Computed values

## Li2TaNbO6 (R3), Sn substituting for Ta, 1 in 4
GGA-PBEsol results
cell spin magnetic moment: 1 μ_B
maximum local spin moment: 0.125 μ_B

## (112̄0) trigonal B₃PAsSb surface (P3m1, trigonal), 3.4-Å-thick slab
DFT-LDA results
avg. NN distance rNN: 1.944 Å
film thickness (nucleus to nucleus): 2.482 Å
shortest interatomic distance d_min: 1.822 Å

## CaCd2Sb2 (P-3m1)
PBE+D3(BJ) results
calculated maximum gap around the Fermi energy: 0.283 eV
calculated HOMO-LUMO energy gap ΔEHL: 0.283 eV

## trigonal CaCd₂P₂ (P3̄m1, trigonal), As_P, substituted fraction x = 1/12
GGA-PBEsol results
ΔE_sub: 0.1 eV

## tetragonal ZrSnTe (P4/nmm, tetragonal)
RPBE results
DOS near EF (about ±0.4 eV): 0.273 states/eV per atom

## (111) cubic Zr₃Al surface (Pm3̄m, cubic), 10.1-Å-thick slab
GGA-PBE results
calculated band-gap energy: 0.0 eV
measured: bulk Zr3Al (Pm-3m): band gap = 0 eV (a metal, no gap)

## orthorhombic InAl₂N₃ (Cmc2₁, orthorhombic), neutral In_Al (site 1 of 2), 24-atom simulation cell, with respect to the elemental phases
GGA-PBEsol results
remark: doubtful: it relaxed to a cell whose proportions differ from the given one's by over 8%
defect formation enthalpy ΔHf: 3.3 eV

## BaCaF2Cl2 (Imma)
PBE+D4 results
effective mass of electrons: 0.45 m0

## rhombohedral ordered In₀.₅Ga₀.₅AlO₃ (R3, rhombohedral), neutral V_Ga, supercell of 40 atoms
GGA-PBEsol results
cell spin magnetic moment: 3 μ_B
maximum local spin moment: 0.364 μ_B

## cubic PrPt₄In (F4̄3m, cubic), Pb_In, substituted fraction x = 1/4
PET-OMat-S (machine-learned potential) results
ΔE_sub: 0.6 eV

## CuAl2-type Ta₂Ni, Zn_Ni, substituted fraction x = 1/8
MACE-MPA-0 (machine-learned potential) results
ΔE_sub: 0.9 eV

## cubic perovskite KMnF₃, Cu_Mn, 25% Cu doping
GGA-PBE results
remark: not the ground state
a-axis lattice constant: 4.213 Å
mean dopant–neighbour distance over the 6 closest atoms: 2.165 Å
relative change in mean atomic volume: -3.577 %

## TiPtSe2Te2, Sb substituting for Te (next to 3 Ti) in a sheet, 1 in 8
GGA-PBEsol results
a-axis lattice constant: 3.783 Å
out-of-plane distance between the outermost atoms: 8.464 Å
mean dopant–neighbour distance over the 3 closest atoms: 2.840 Å
per-atom area change ΔA/A0: 0.242 %

## Ti (Fm-3m), neutral H interstitial, 27-atom cell
revPBE results
DOS near EF (about ±0.4 eV): 1.563 states/eV per atom

## orthorhombic TaNb₂V₃N₆ (Amm2, orthorhombic)
WC results
remark: doubtful: it includes the strain energy of another functional's geometry
ΔE_mix vs. P6̄2m TaNb₅N₆ and P6̄2m TaV₅N₆: 22.34 meV per atom

## C54 TiGe₂, Hf_Ti, 8.33% Hf doping
SCAN results
DOS near EF (about ±0.4 eV): 0.371 states/eV per atom

## TaAlB4 (Pmmm), neutral B vacancy (site 2 of 2), 24-atom cell
revTPSS results
DOS near EF (about ±0.4 eV): 0.179 states/eV per atom

## (112̄0) AlN surface, 6.3-Å-thick slab
AM05 results
valence band maximum below the vacuum level: 5.9 eV
measured: AlN (P63mc): ionisation energy = 9.5 eV (air-exposed epitaxial film, unchanged after sputter and anneal, synchrotron ARUPS)

## α-SnS (Pnma, orthorhombic)
GGA-PBE results
calculated band-gap energy: 0.9 eV
measured: band gap = 1.08 eV (orthorhombic, single crystal, 300 K, indirect, optical absorption)

## HfS2 (P63mc), sheet, 2 layers
PBE+D3(BJ) results
cleaving energy: 0.4 J/m²

## spinel ZnCr2S4 (Fd-3m)
PET-OMat-S (machine-learned potential) results
cell volume per atom: 18 A^3/atom
measured: volume = 17.78 Å³/atom (diffraction)

## (110) body-centered tetragonal ZnO surface, 17.6-Å-thick slab
r²SCAN results
electron affinity: 4.7 eV
measured: ZnO (P63mc): electron affinity = 4.3 eV (n-type)

## MgScAlO4 (R3m), (11-20) surface, 8.1 Å film
rigid-ion Morse (force field) results
specific surface energy: 1.6 J/m²

## Al, film with its surfaces parallel to the (0001) planes, approximately 7 Å thick, with In on the outermost Al sites
r²SCAN results
remark: doubtful
DOS near EF (about ±0.2 eV): 0.399 states/eV per atom